Simulation summary

Compound; Symmetry; measured; Theory; Remark; Result
Mo2NbO6; Pc; -; r2SCAN+U; -; "site magnetic moment (max.) 1.67 μB; saturation magnetisation μ_0M_s 0.00 T; energy of the lowest non-ferromagnetic order relative to the ferromagnetic state -6 meV per magnetic atom"
IrTiMn2O6; R3; -; r2SCAN+U; -; "site magnetic moment (max.) 4.01 μB; saturation magnetisation μ_0M_s 0.96 T; magnitude of the spin polarization at the Fermi level 100 %; energy of the lowest non-ferromagnetic order relative to the ferromagnetic state 30.5 meV per magnetic atom"
FeCo2; Pnma; -; GGA-PBE; -; "site magnetic moment (max.) 2.68 μB; saturation magnetisation μ_0M_s 2.11 T; magnitude of the spin polarization at the Fermi level 72 %; energy of the lowest non-ferromagnetic order relative to the ferromagnetic state 170 meV per magnetic atom"
Ca2EuSbN; P4/mmm; -; r²SCAN; -; "site magnetic moment (max.) 6.63 μB; saturation magnetisation μ_0M_s 0.68 T; magnitude of the spin polarization at the Fermi level 86 %; energy of the lowest non-ferromagnetic order relative to the ferromagnetic state 5.5 meV per magnetic atom"
Fe5VSi2; P4/mmm; -; GGA-PBE; -; "site magnetic moment (max.) 2.69 μB; saturation magnetisation μ_0M_s 0.64 T; magnitude of the spin polarization at the Fermi level 67 %"
RuNi2Li3O6; C2; -; PBE0; -; "site magnetic moment (max.) 1.70 μB; saturation magnetisation μ_0M_s 0.00 T; energy of the lowest non-ferromagnetic order relative to the ferromagnetic state -32 meV per magnetic atom"
AcCo2As2; I4/mmm; -; r²SCAN; -; "site magnetic moment (max.) 1.00 μB; saturation magnetisation μ_0M_s 0.25 T; magnitude of the spin polarization at the Fermi level 14 %; energy of the lowest non-ferromagnetic order relative to the ferromagnetic state 2 meV per magnetic atom"
GaCr4VSi2; I4/mcm; -; r²SCAN; -; "site magnetic moment (max.) 2.64 μB; saturation magnetisation μ_0M_s 0.00 T; magnitude of the spin polarization at the Fermi level 0.0 %; energy of the lowest non-ferromagnetic order relative to the ferromagnetic state -206 meV per magnetic atom"
NiCrF4; Cmmm; -; r2SCAN+U; -; "site magnetic moment (max.) 3.17 μB; saturation magnetisation μ_0M_s 0.32 T; energy of the lowest non-ferromagnetic order relative to the ferromagnetic state -31 meV per magnetic atom"
Np2F9; P422; -; r²SCAN; -; "site magnetic moment (max.) 2.62 μB; saturation magnetisation μ_0M_s 0.44 T; energy of the lowest non-ferromagnetic order relative to the ferromagnetic state 3.4 meV per magnetic atom"
BeCrVO4; Pnma; -; r²SCAN; -; "site magnetic moment (max.) 2.40 μB; saturation magnetisation μ_0M_s 0.00 T; energy of the lowest non-ferromagnetic order relative to the ferromagnetic state -26 meV per magnetic atom"
CdCl2-type nickel iodide; -; ordered moment = 1.6 μB (for Ni, 4.2 K, neutron diffraction); r2SCAN+rVV10; -; "site magnetic moment (max.) 1.40 μB; saturation magnetisation μ_0M_s 0.00 T; energy of the lowest non-ferromagnetic order relative to the ferromagnetic state -11 meV per magnetic atom"
MoGa3O6; Cm; -; r2SCAN+U; -; "site magnetic moment (max.) 1.71 μB; saturation magnetisation μ_0M_s 0.00 T; energy of the lowest non-ferromagnetic order relative to the ferromagnetic state -102 meV per magnetic atom"
TiMnAgBr6; P312; -; r2SCAN+U+rVV10; the magnetic order is undecided; "site magnetic moment (max.) 4.54 μB; saturation magnetisation μ_0M_s 0.00 T; energy of the lowest non-ferromagnetic order relative to the ferromagnetic state 0.0 meV per magnetic atom"
CuMnThGe2; I-4m2; -; r²SCAN; -; "site magnetic moment (max.) 3.50 μB; saturation magnetisation μ_0M_s 0.45 T; magnitude of the spin polarization at the Fermi level 30 %; energy of the lowest non-ferromagnetic order relative to the ferromagnetic state 16 meV per magnetic atom"
MgAgCs2F6; P4/mmm; -; r²SCAN; -; "site magnetic moment (max.) 0.30 μB; saturation magnetisation μ_0M_s 0.00 T; energy of the lowest non-ferromagnetic order relative to the ferromagnetic state -20 meV per magnetic atom"
alpha-PbO2-type manganese(II) fluoride; -; MnF2 (rutile, P42/mnm): ordered moment = 5 μB (for Mn); r²SCAN; -; "site magnetic moment (max.) 4.20 μB; saturation magnetisation μ_0M_s 0.00 T; energy of the lowest non-ferromagnetic order relative to the ferromagnetic state -32 meV per magnetic atom"
EuBa2I6; R-3; -; GGA-PBE; -; "site magnetic moment (max.) 6.91 μB; saturation magnetisation μ_0M_s 0.16 T; energy of the lowest non-ferromagnetic order relative to the ferromagnetic state 0.0 meV per magnetic atom"
PtNiGd2; Amm2; -; r²SCAN; -; "site magnetic moment (max.) 7.16 μB; saturation magnetisation μ_0M_s 2.00 T; magnitude of the spin polarization at the Fermi level 7 %; energy of the lowest non-ferromagnetic order relative to the ferromagnetic state 11 meV per magnetic atom"
MnZnBaN2; P4/nmm; -; r²SCAN; -; "site magnetic moment (max.) 3.29 μB; saturation magnetisation μ_0M_s 0.00 T; energy of the lowest non-ferromagnetic order relative to the ferromagnetic state -795 meV per magnetic atom"
rhenium dioxide (ReO2); Pbcn; -; r²SCAN; -; "site magnetic moment (max.) 0.33 μB; saturation magnetisation μ_0M_s 0.00 T; energy of the lowest non-ferromagnetic order relative to the ferromagnetic state -25 meV per magnetic atom"
TcCdCs2Br6; Fm-3m; -; r²SCAN; -; "site magnetic moment (max.) 3.76 μB; saturation magnetisation μ_0M_s 0.00 T; energy of the lowest non-ferromagnetic order relative to the ferromagnetic state -83 meV per magnetic atom"
NbCo2Zn; I4/mmm; -; r²SCAN; -; "site magnetic moment (max.) 1.37 μB; saturation magnetisation μ_0M_s 0.00 T; magnitude of the spin polarization at the Fermi level 0.0 %; energy of the lowest non-ferromagnetic order relative to the ferromagnetic state -95 meV per magnetic atom"
NbFeCl6; P1; -; r2SCAN+U; the magnetic order is undecided; "site magnetic moment (max.) 3.56 μB; saturation magnetisation μ_0M_s 0.17 T; energy of the lowest non-ferromagnetic order relative to the ferromagnetic state -9 meV per magnetic atom"
LiMnO3; C2/m; -; r2SCAN+U; -; "site magnetic moment (max.) 2.48 μB; saturation magnetisation μ_0M_s 0.00 T; energy of the lowest non-ferromagnetic order relative to the ferromagnetic state -72 meV per magnetic atom"
LiMnPO4·6H2O; R3; -; r2SCAN+U+rVV10; the magnetic order is undecided; "site magnetic moment (max.) 4.30 μB; saturation magnetisation μ_0M_s 0.00 T; energy of the lowest non-ferromagnetic order relative to the ferromagnetic state 0.0 meV per magnetic atom"
NiFe2S4; Fd-3m; -; r²SCAN; -; "site magnetic moment (max.) 1.79 μB; saturation magnetisation μ_0M_s 0.00 T; magnitude of the spin polarization at the Fermi level 0.0 %; energy of the lowest non-ferromagnetic order relative to the ferromagnetic state -9 meV per magnetic atom"
MnMg2O3; P-3m1; -; r2SCAN+U; -; "site magnetic moment (max.) 4.23 μB; saturation magnetisation μ_0M_s 0.00 T; energy of the lowest non-ferromagnetic order relative to the ferromagnetic state -49 meV per magnetic atom"
Cu2MnGeSe4; Pmn21; -; r²SCAN; -; "site magnetic moment (max.) 4.26 μB; saturation magnetisation μ_0M_s 0.00 T"
CoRe3Hf4; Im-3m; -; r²SCAN; -; "site magnetic moment (max.) 1.29 μB; saturation magnetisation μ_0M_s 0.00 T; magnitude of the spin polarization at the Fermi level 0.0 %; energy of the lowest non-ferromagnetic order relative to the ferromagnetic state -28 meV per magnetic atom"
W4VS8Cl2; P3m1; -; r2SCAN+rVV10; -; "site magnetic moment (max.) 2.14 μB; energy of the lowest non-ferromagnetic order relative to the ferromagnetic state -419 meV per magnetic atom"
Al2La3Ge2; Immm; -; r²SCAN; -; "site magnetic moment (max.) 0.20 μB; saturation magnetisation μ_0M_s 0.00 T; magnitude of the spin polarization at the Fermi level 0.0 %; energy of the lowest non-ferromagnetic order relative to the ferromagnetic state -5 meV per magnetic atom"